First-principles data

## Cs$_2$LiV$_3$F$_{12}$ (space group R$\bar{3}$)
DFT-HSE06 results
computed bandgap: 3.31 eV

## BiGa$_2$CrO$_6$ (space group C2/c)
DFT-HSE06 results
computed bandgap: 3.70 eV

## ZnV$_2$O$_6$ (space group Amm2)
DFT-HSE06 results
computed bandgap: 3.30 eV
measured: ZnV2O6 (C2/m): band gap 2.09 eV (powder, diffuse reflectance)

## Pd$_2$CuP (space group Pnma)
DFT-r2SCAN results
computed bandgap: 0.00 eV

## PdCr$_2$O$_6$ (space group Pnnm)
DFT-HSE06 results
computed bandgap: 2.14 eV

## La$_3$Ag$_3$Sb$_4$ (space group I$\bar{4}$3d)
DFT-HSE06 results
computed bandgap: 0.81 eV

## Li$_2$Cu$_2$ThSe$_4$ (space group C2/m)
DFT-HSE06 results
computed bandgap: 1.54 eV

## RbCuAlF6 (space group Pnma)
r²SCAN+U results
computed bandgap: 3.06 eV